Simulation summary

formula	symmetry	system	expt.	method	remark	result
chalcopyrite MgSiP2	-	temperature: 300	-	Boltzmann equation in r2SCAN	-	orientationally averaged κ_lat at 300 K from r2SCAN 26.43 W m⁻¹ K⁻¹; 300 K lattice thermal conductivity (LTC) in the lowest-κ direction from r2SCAN Boltzmann transport calculations 26.06 W m⁻¹ K⁻¹; κL anisotropy (max/min) at 300 K from the r²SCAN phonon BTE 1.02; average phonon linewidth-to-frequency ratio at 300 K from the Boltzmann transport equation with r2SCAN 0.58 %; fraction of the phonon thermal conductivity carried by interband tunneling at 300 K (r2SCAN BTE) 0.85 %
Sc3SeS2	P63/mmc	spin-orbit: if heavy	-	phonons alone in r2SCAN, at 300 K	-	ρph(300 K) 56.32 μΩ-cm; r2SCAN electron mean free path at 300 K, including any spin-orbit correction 2.7 nm
Ag2Mg2TeO6	C2/m	-	-	HSE	-	highest Γ-point phonon frequency without LO–TO splitting (HSE06) 710 cm⁻¹; HSE06 IIR of the most intense line 1272 km/mol per formula unit; total IR intensity per unit volume (HSE06) 35.16 km/mol per Å³; strongest IR line intensity normalized to the sum of all IR intensities, calculated with HSE06 24 %; position of the strongest IR peak (HSE06) 643 cm⁻¹
wurtzite-stannite Cu2CdGeS4	-	-	-	r²SCAN	-	highest piezoelectric coupling k² for thickness-longitudinal vibration 0.7 %; maximum longitudinal piezoelectric strain coefficient 3.4 pC/N; maximum longitudinal piezoelectric constant e33 0.30 C/m²; highest e31,f of a substrate-clamped film 0.30 C/m²; highest longitudinal piezoelectric g constant 35.6 mV m/N; max. harvester FoM e31,f²/ε 1.0 GPa
NbMo6	R-3m	-	-	r²SCAN	-	formation energy from the elements -0.1 eV/atom
BaY4Si5O17	P21/m	-	-	r²SCAN	-	MFP below which phonons contribute 50% of κ_lat at 300 K (r²SCAN, BTE) 5.8 nm; relative weight of four-phonon processes in the scattering of heat-conducting phonons at 300 K (r2SCAN Boltzmann transport) 21.6 %
Tm3Fe2Ge3	Cmcm	-	-	r²SCAN	-	formation energy from the elements -0.7 eV/atom
paraelectric Sn2P2S6 (012) surface	-	-	-	r2SCAN+rVV10	-	specific surface energy 0.3 J m-2
W2NiB2 (112) surface	Immm	spin-restricted	-	r²SCAN	-	WF 5.0 eV
NbGeAs	P4/nmm	gap: HSE06, wavelength: 365, period: 100, width: 30, height: 200	-	Meep, on r2SCAN	a lower bound	wire-grid polarizer extinction ratio at 365 nm 66.7 dB
Ir5Pt4	I4/mmm	(411) surface	-	r²SCAN	-	specific surface energy 2.2 J m-2
AlPO4	I-4	-	AlPO4 (phase not stated): optical gap 8.1 eV	r2SCAN+rVV10	-	calculated bandgap 6.5 eV
Ir2SnSb	Pmc21	-	-	r2SCAN+rVV10	-	total magnetic moment per atom 0.0 Bohr magnetons per atom
C40 NbSi2	-	-	shear modulus 153.2 GPa (single crystal, resonant ultrasound spectroscopy), Young's modulus 362 GPa	r²SCAN	-	shear elastic modulus 152 GPa; elastic modulus 358 GPa
Nb3MoSe8	Pm	-	-	anisotropic Eliashberg theory in PBEsol	-	superconducting transition temperature from anisotropic Eliashberg theory 16.2 K
Ca2InGe2	P4/mbm	-	-	GGA-PBEsol	-	formation energy from the elements -0.6 eV/atom
La4O	Pm-3m	-	-	r2SCAN+rVV10	-	volume per atom 28 Å3/atom
InSbTe3	R3m	-	-	r2SCAN+rVV10	-	min. optical phonon freq. (Γ point) 38 cm⁻¹; highest Γ-point phonon frequency including LO–TO splitting 170 cm⁻¹; maximum eigenvalue of the total (electronic + ionic) static dielectric tensor 95.0
Ho4Sb3Te	Pm-3m	-	-	r²SCAN	-	phonon-limited resistivity at 300 K along the most conductive direction (r2SCAN) 21.70 μΩ-cm; ratio of the largest to the smallest principal resistivity calculated with r2SCAN 1.00; electrical resistivity due to phonon scattering at 77 K, calculated with Ziman's formula and the r2SCAN functional 4.15 μΩ-cm; phonon-limited (1/ρ)(dρ/dT) at T = 300 K from r2SCAN 0.348 % per K; τ_Drude (300 K, r2SCAN) 18.4 fs; intraband plasma energy at the r2SCAN level 3.50 eV
wurtzite ZnS	P63mc	-	band gap 3.91 eV (2H, 2 K, gap at Gamma)	evGW0 from r2SCAN	-	minimum direct band gap (evGW0) 4.04 eV
Sc4GaS2	Cmcm	-	-	r²SCAN	-	calculated bandgap 0.0 eV
Ag2SO4	Fd-3m	-	-	r²SCAN	-	total magnetic moment per atom 0.0 Bohr magnetons per atom
ordered Ge0.5Si0.5O2	I-4	-	-	an optimally tuned hybrid (PBE-based)	-	optimally tuned αSR 35.4 %; spread of the Wannier function used for tuning 1.45 Å²
Al11O15N	P1	-	-	Boltzmann equation in r2SCAN	-	fraction of the phonon thermal conductivity carried by interband tunneling at 300 K (r2SCAN BTE) 2.64 %; κL anisotropy (max/min) at 300 K from the r²SCAN phonon BTE 1.16; lowest directional κL at 300 K (r2SCAN) 26.1 W m⁻¹ K⁻¹; average phonon linewidth-to-frequency ratio at 300 K from the Boltzmann transport equation with r2SCAN 0.72 %; average lattice thermal conductivity at 300 K from the Boltzmann transport equation with r2SCAN 28.48 W m⁻¹ K⁻¹
PbB4O7 (011) surface	Pmn21	-	-	r2SCAN+rVV10	-	specific surface energy 1.2 J m-2
Cu2HgO4	I41/a	gap: G0W0, wavelength: 365, period: 100, width: 30, height: 150	-	Meep, on r2SCAN with the gap of G0W0@r2SCAN	-	optical transmission through the wire-grid polarizer (WGP) at 365 nm 64 %
BaMg2Bi2	P-3m1	-	-	HSE	-	calculated smallest valence-to-conduction band separation at the same k-point 1.12 eV
chalcopyrite ZnGeP2	I-42d	temperature: 600	-	Boltzmann equation in the hybrid HSE06	-	average lattice thermal conductivity at 600 K from the Boltzmann transport equation (HSE06) 18.08 W m⁻¹ K⁻¹; lowest directional lattice thermal conductivity at 600 K from the Boltzmann transport equation with HSE06 17.77 W m⁻¹ K⁻¹; ratio of maximum to minimum directional lattice thermal conductivity at 600 K from the Boltzmann transport equation with HSE06 1.05; average phonon linewidth-to-frequency ratio at 600 K from the Boltzmann transport equation with HSE06 1.63 %
La2HgO2	I4/mmm	-	-	r²SCAN	-	total magnetic moment per atom 0.0 Bohr magnetons per atom
CdIn2SnAs4 (110) surface	I-42m	-	-	r2SCAN+rVV10	-	specific surface energy 0.7 J m-2
Er4GeTe3 (201) surface	Cmmm	-	-	r²SCAN	-	WF 3.1 eV
TiCrC2	R-3m	-	-	r2SCAN, from the optical spectrum	-	Drude plasma energy ħω_p 4.40 eV